DFT results

compound	space group	case	experimental value	method	remark	result
(10-10) 6H-zinc(II) sulfide surface	P6_3mc	10.9-Å-thick slab	-	PBE+D4	doubtful: it includes the strain energy of another functional's geometry	E_surf 1.02 J/m^2
LiCNS	P6_3mc	lead atom occupying a lithium lattice site, site fraction 1/8	-	DFT-HSE06	-	computed widest DOS gap near the Fermi level E_F 2.964 eV; computed E_LUMO − E_HOMO 0.065 eV; net spin magnetization integrated over the cell 1 μB; highest spin magnetic moment among all atomic sites 0.266 μB
MoSeTe	P-3m1	sheet, 3 layers	-	HSE06@PBE	-	computed direct band gap 1.850 eV
TiZrGe2O8	Immm	neutral titanium antisite on the zirconium site, relative to the pure elements, supercell of 48 atoms	-	DFT (LDA)	doubtful: it includes the strain energy of another functional's geometry	defect formation energy 0.91 eV
Ga3In2P3As2	Cm	neutral vacancy on the phosphorus sublattice (next to 1 Ga and 3 In), relative to the pure elements, supercell of 30 atoms	-	DFT (LDA)	-	defect formation energy 2.47 eV
AlIn2Cu3O6	C2/m	-	-	DFT (LDA)	-	computed direct band gap 0.546 eV
ordered W0.5Mo0.5	P4/mmm	neutral vacancy on the molybdenum sublattice, +0.75% biaxial (001) strain, 32-atom supercell, W-rich conditions	-	DFT-PBE	-	defect formation energy 3.36 eV
AlGa2As3	Imm2	-	-	DFT-r2SCAN	-	E_f -0.51 eV/atom
Ti2MoSi6	C222	V substituting for Mo, 1 in 4	-	DFT-r2SCAN	-	DOS near E_F (about ±0.4 eV) 0.298 states/eV per atom
SnSiO4	I41md	-	-	DFT-PBEsol	-	θ_D from elastic constants 623.8 K
(11-20) Tl3Cl2I surface	P-6m2	4.6-Å-thick slab	-	DFT (LDA)	-	electron affinity 3.00 eV
Hf3Zr2SnO2	C2	-	-	DFT-PBEsol	-	ρ_calc 10.40 g/cc; mean nearest-neighbour (NN) spacing 2.219 Å; a-axis lattice constant 9.728 Å; unit-cell parameter b 5.546 Å; lattice constant c 5.156 Å; β (conventional cell) 94.27 °
(11-20) Al2YInN4 surface	P3m1	5.1-Å-thick slab	-	DFT-PBE	-	E_surf 1.16 J/m^2
(10-10) Ti2CN surface	P-3m1	10.4-Å-thick slab	-	optB88-vdW	-	workfunction 3.34 eV
TiMoN	I-4m2	(100) surface, 6.4 Å film	-	MACE-MPA-0 (machine-learned potential)	-	E_surf 1.97 J/m^2
HfC	-	(110) film, about 10 Å thick, with Nb for the outermost Hf	-	DFT-PBE	-	mean nearest-neighbour (NN) spacing 2.223 Å; out-of-plane distance between the outermost atoms 8.114 Å; nearest-neighbour separation between a substitutional atom and the host film 2.121 Å
(110) TlAs surface	F-43m	13.5-Å-thick slab	-	DFT-PBE	-	mean nearest-neighbour (NN) spacing 2.723 Å; z_max − z_min of the slab's atomic positions 11.76 Å; shortest nearest-neighbor distance 2.711 Å
chromic anhydride	Ama2	nitrogen atom occupying an oxygen lattice site (site 2 of 3), doped with 16.7% nitrogen	undoped CrO3 (Ama2): optical gap = 2.0 eV (crystalline)	DFT-HSE06	doubtful	computed widest DOS gap near the Fermi level E_F 2.071 eV; computed E_LUMO − E_HOMO 2.071 eV; net spin magnetization integrated over the cell 1 μB; highest spin magnetic moment among all atomic sites 0.841 μB
In2GaAlO6	Cm	-	-	SevenNet-0 (machine-learned potential)	-	E_f -1.93 eV/atom
ordered SnS1.25Se0.75	P3m1	-	-	PBE+D3(BJ)	-	a-axis lattice constant 3.729 Å; lattice constant c 23.65 Å
BeFeCoSi	F-43m	(110) surface, 7.5 Å film	-	DFT-PBE	doubtful	workfunction 4.59 eV
TiTa2C3	Immm	-	-	DFT-PBEsol	-	DOS near E_F (about ±0.2 eV) 0.301 states/eV per atom
β-manganese(II) pyrovanadate	-	-	volume = 12.85 Å³/atom (diffraction)	MACE-MPA-0 (machine-learned potential)	not the ground state	cell volume per atom 13.5 Å3/atom
(100) ordered ZnS0.8Te0.2 surface	I-4m2	3.9-Å-thick slab	-	DFT-HSE06	doubtful: the cells may differ in a second way, such as a distortion that only some of them made, so their differences needn't come from the stated change	computed band gap E_g 2.75 eV
ordered InTe0.5Se0.5	R3m	-	-	r²SCAN+D3(BJ)	-	a-axis lattice constant 4.174 Å; lattice constant c 25.96 Å
SnSSe	-	sheet	-	DFT-PBE	-	conduction-band effective mass 0.35 m₀
HfPdSi	Pnma	-	a = 6.57, b = 3.874, c = 7.565 Å (diffraction, on the paper's own axes)	DFT-PBE	-	a-axis lattice constant 6.604 Å; unit-cell parameter b 3.897 Å; lattice constant c 7.615 Å; ρ_calc 10.61 g/cc; mean nearest-neighbour (NN) spacing 2.580 Å; shortest nearest-neighbor distance 2.497 Å
tiemannite (mercury(II) selenide)	-	-	a = 6.086 Å (zincblende, 300 K), density = 8.266 g/cm³ (tiemannite)	DFT-PBE	-	a-axis lattice constant 6.260 Å; ρ_calc 7.568 g/cc; mean nearest-neighbour (NN) spacing 2.711 Å; shortest nearest-neighbor distance 2.711 Å
Mg3AsSb	Pmm2	-	-	DFT-PBE	-	a-axis lattice constant 4.416 Å; unit-cell parameter b 4.641 Å; lattice constant c 6.580 Å; ρ_calc 3.320 g/cc; mean nearest-neighbour (NN) spacing 2.747 Å; mean Sb–neighbor distance (6 nearest neighbors) 2.869 Å
(100) CoMnBaAs2 surface	I-4m2	8.0-Å-thick slab	-	DFT-PBE	doubtful	net spin moment 0.50 μ_B/atom
InGaN2	Pmc21	(010) surface, 5.9 Å film	-	DFT-PBE	-	E_surf 1.27 J/m^2
(11-20) ordered Cd0.5Hg0.5Se surface	P3m1	6.6-Å-thick slab	-	DFT-r2SCAN	-	computed direct band gap 1.627 eV